Computed values

We ran DFT-HSE06 on Ba2GeO4 (space group Fddd) and found that its electron band mass is 0.39 m_e. We ran DFT (LDA) on Sc2VZn (space group P4/mmm) (in the Sc2NbZn lattice) (remark: doubtful) and found that its average v_F is 2.101 10⁵ m/s. We ran WC on HfNiSi4 (space group R-3m) (on the lattice of TiNiSi4) (remark: doubtful: the average over energy may be far from the value at the Fermi level itself, and can even change the other way) and found that its DOS within ~0.2 eV of E_F is 0.300 states/eV per atom. When 1T-PtSe2 (+1.5% strain along the [11-20] axis, no transverse cell relaxation) is calculated with r2SCAN+D3(BJ) (remark: without LO-TO splitting), the maximum zone-center phonon frequency (no LO-TO splitting) is 227 1/cm. When Hg2Zn2SSe3 (space group R3m) is calculated with DFT-PBEsol, the volume is 24.6 Å³/atom. When BaRh2AsP (space group I4mm) is calculated with PET-OMAD-S (machine-learned potential), the enthalpy of formation is -0.93 eV/atom. We ran r2SCAN+rVV10 on Fe2NiB2 (space group P2/m) and found that its DOS within ~0.4 eV of E_F is 0.682 states/eV per atom, its degree of spin polarisation around E_F is -41.54 % and its largest local spin magnetic moment μ_spin is 2.349 Bohr magnetons. We ran DFT-PBEsol on RbCa2TaO5 (space group Immm) and found that its total (electronic + ionic) dielectric constant is 23.2. We ran DFT-PBEsol on Ca4NAsTe (space group Cmcm) and found that its lowest Γ-point phonon frequency excluding acoustic modes (imaginary reported as negative) is 48.32 1/cm. When InGa2Te2Se (space group Cm) (+3% biaxial strain in the (001) plane, other dimensions held) is calculated with rVV10 (remark: without LO-TO splitting), the maximum zone-center phonon frequency (no LO-TO splitting) is 248 1/cm. We ran DFT-HSE06 on LaCuAl (space group Imm2) (remark: doubtful: it includes the strain energy of another functional's geometry) and found that its enthalpy of formation is -0.40 eV/atom. We ran DFT-PBEsol on CaFe2O3 (space group Immm) and found that its volume is 10.7 Å³/atom. When KTlO2 (space group R3m) is calculated with DD-RSH-CAM, the theoretical direct gap E_g,dir is 2.977 eV. When Pt (space group Fm-3m) (+1% uniaxial strain along [001]) is calculated with PET-OMat-S (machine-learned potential), the volume is 15.6 Å³/atom. In the lab, unstrained Pt (Fm-3m) shows a volume of 15.09 Å³/atom (diffraction). When KGeH3 (space group P2_1/m) is calculated with SG4, the volume is 16.1 Å³/atom. We ran DFT-r2SCAN on Al2B (space group P6_3/mmc) and found that its theoretical band gap E_g is 0.00 eV. We ran GW (G0W0@r2SCAN) on Al2ZrO5 (space group Cmcm) (under biaxial strain of +1% in the (001) plane, other dimensions fixed) and found that its theoretical direct gap E_g,dir is 7.179 eV. We ran DFT-PBEsol on herzenbergite (SnS) (under biaxial strain of -3.6% in the (010) plane) (remark: doubtful: it relaxed to a cell whose proportions differ from the given one's by over 8%) and found that its volume is 22.3 Å³/atom. When unstrained SnS (Pnma) is measured, the volume is 24.19 Å³/atom (diffraction). When SnSi3 (space group Cm) (under biaxial strain of +3% in the (001) plane, other dimensions fixed) is calculated with DFT-PBEsol, the lowest Γ-point phonon frequency excluding acoustic modes (imaginary reported as negative) is 60.46 1/cm. When TiMo3Si2C6 (space group P3m1) ([0001] axis strained uniaxially by +1.5%) is calculated with DFT-r2SCAN, the DOS within ~0.4 eV of E_F is 0.415 states/eV per atom, the strain energy is 2.817 meV per atom and the uniaxial stress (tension positive) is 4.820 GPa. We ran DFT-HSE06 on NiRu (space group P4/mmm) and found that its enthalpy of formation is 0.28 eV/atom. We ran PBEsol+D3(BJ) on LaFBr2 (space group P6_3/mmc) ([11-20] axis strained uniaxially by +0.75%) (remark: doubtful: it relaxed to a cell whose proportions differ from the given one's by over 8%; without LO-TO splitting) and found that its maximum zone-center phonon frequency (no LO-TO splitting) is 339 1/cm. We ran DFT-r2SCAN on InGaS3 (space group P6_3/mmc) and found that its direction-averaged hole mass m_h (harmonic mean) is 0.122 m_e. When Co3IrGe4 (space group Pm) is calculated with RPA@r2SCAN, the enthalpy of formation is -0.18 eV/atom. We ran DFT-HSE06 on SrPdF6 (space group Fm-3m) (under biaxial strain of +2% in the (001) plane) and found that its theoretical direct gap E_g,dir is 4.457 eV, its strain energy is 4.649 meV per atom and its avg. in-plane stress (+ = tension) is 2.304 GPa. We ran DFT-PBEsol on NiWF6 (space group R-3) and found that its K_0 is 29 GPa. We ran DFT-r2SCAN on BaMgZn2Ga2 (space group P-3m1) and found that its enthalpy of formation is -0.34 eV/atom. We ran r2SCAN-L on Cs2Ag2Cd2Te3Se (space group C2) and found that its electron band mass is 0.20 m_e. We ran AM05 on Ba2LaTaO6 (space group C2/m) and found that its volume is 16.1 Å³/atom. We ran DFT-r2SCAN on Ta3SnPb2Se6 (space group P-62m) and found that its density is 8.800 g/cm3, its mean NN distance is 2.705 Å, its cell parameter a is 5.998 Å, its lattice parameter c is 9.387 Å, its average bond length from Sn to its 2 closest atoms is 3.030 Å and its average bond length from Pb to its 2 closest atoms is 3.049 Å. We ran SOGGA on Lu2ZnIn (space group P4/mmm) and found that its DOS within ~0.4 eV of E_F is 0.602 states/eV per atom. When K2Cs2SSe (space group P4mm) is calculated with AK13, the theoretical direct gap E_g,dir is 4.310 eV.